## As2S3, sheet
r²SCAN results
CBM depth below vacuum: 3.66 eV

## cadmium(II) sulfide, (11-20) thin film, about 8 Å thick, with Te for the outermost S
HSE06@PBE results
CBM depth below vacuum: 3.66 eV

## aluminium tantalate in C2/m, (001) facet, 6.2 Å film
PBEsol results
CBM depth below vacuum: 2.58 eV

## indium gallium aluminum arsenide InGaAlAs$_{3}$ in Imm2, (010) facet, 8.2 Å film
LDA results
CBM depth below vacuum: 4.12 eV

## Ga$_{5}$PAs$_{4}$ in R3m, (11-20) facet, 4.0 Å film
PBE results
CBM depth below vacuum: 3.70 eV

## aluminium nitride, (11-20) thin film, about 11 Å thick, with Ga for the outermost Al
PBE results
CBM depth below vacuum: 3.45 eV

## lead(II) sulfite in P2$_{1}$/m, (010) facet, 10.6 Å film
PBE results
CBM depth below vacuum: 2.91 eV

## indium(III) antimonide, (110) facet, 11.7 Å film
r²SCAN results
CBM depth below vacuum: 3.98 eV
measured: electron affinity = 4.59 eV (single crystal, (110) face, photoelectric threshold minus gap)

## gallium aluminum phosphide Ga$_{4}$AlP$_{5}$ in R3m, (11-20) facet, 7.6 Å film
PBEsol results
CBM depth below vacuum: 4.39 eV

## Hg$_{2}$Zn$_{3}$S$_{4}$Se in Imm2, (010) facet, 4.0 Å film
r2SCAN+D4 results
CBM depth below vacuum: 3.62 eV

## ZrSiC$_{2}$ in R3m, (11-20) facet, 6.6 Å film
PBE results
CBM depth below vacuum: 2.87 eV

## Ca$_{4}$PSbO in I4mm, (100) facet, 9.1 Å film
HSE06@PBE results
CBM depth below vacuum: 2.16 eV

## NbS2Cl2 in C2/m, sheet, 2 layers
optB88-vdW results
CBM depth below vacuum: 4.22 eV

## BiSb$_{3}$Se$_{3}$Te$_{3}$ in Cm, (010) facet, 8.3 Å film
HSEsol results
CBM depth below vacuum: 3.98 eV

## SrBiO2I in Cmcm, (100) surface, 11.7 Å film
PBE+D3(BJ) results
CBM depth below vacuum: 4.33 eV

## sodium plumbite in P2$_{1}$2$_{1}$2$_{1}$, (010) facet, 13.5 Å film
PBE results
CBM depth below vacuum: 1.42 eV

## BiSeI in Pnma, (010) surface, 4.2 Å film
RPBE results
CBM depth below vacuum: 4.05 eV
measured: BiSeI (Pnma): electron affinity = 4.1 eV (film, UPS ionisation energy minus the measured optical gap)

## ZnHgSeTe in R3m, (11-20) facet, 4.3 Å film
HSE06 results
CBM depth below vacuum: 3.38 eV

## monoclinic GaAlO3 in C2/m, (001) surface, 22.0 Å film
PBE+D3 results
CBM depth below vacuum: 5.12 eV

## ZrO2 in P42/nmc, (100) surface, 9.1 Å film
LDA results
CBM depth below vacuum: 2.63 eV
measured: ZrO2 (phase not stated): electron affinity = 2.5 eV

## BiSbSe$_{3}$ in R3m, free-standing 2D crystal, 2 layers
r2SCAN+rVV10 results
remark: doubtful
CBM depth below vacuum: 5.07 eV

## anti-Ruddlesden-Popper Ca$_{4}$P$_{2}$O, (100) facet, 11.1 Å film
PBEsol results
CBM depth below vacuum: 2.73 eV

## Sc$_{2}$S$_{2}$Se in I-4m2, (100) facet, 5.7 Å film
r2SCAN+D3(BJ) results
CBM depth below vacuum: 5.32 eV

## wurtzite gallium(III) phosphide, (10-10) facet, 13.2 Å film
HSE06@PBE results
CBM depth below vacuum: 3.61 eV
measured: GaP (F-43m): electron affinity = 4 eV (300 K)

## AgAlSSe in Cc, (010) surface, 4.1 Å film
r²SCAN results
CBM depth below vacuum: 3.39 eV

## Zn2SeTe in R3m, (11-20) surface, 6.3 Å film
PBE0@PBE results
CBM depth below vacuum: 3.14 eV

## GeSiO$_{4}$ in C2, (001) facet, 19.0 Å film
RPBE results
CBM depth below vacuum: 4.41 eV

## Pb5SnSe6 in C2/m, (010) surface, 12.9 Å film
MS2 results
CBM depth below vacuum: 3.70 eV

## ZrSnSSe$_{3}$ in Cm, free-standing 2D crystal, 2 layers
LDA results
remark: doubtful
CBM depth below vacuum: 5.63 eV

## Bi4SSe5, sheet
PBE results
remark: doubtful
CBM depth below vacuum: 4.89 eV

## cadmium zinc chloride CdZnCl$_{4}$ in P2/m, free-standing 2D crystal, 3 layers
PBE+D3(BJ) results
CBM depth below vacuum: 3.99 eV

## GeSi$_{2}$C$_{2}$Sn in P3m1, (11-20) facet, 5.3 Å film
PBE results
CBM depth below vacuum: 4.42 eV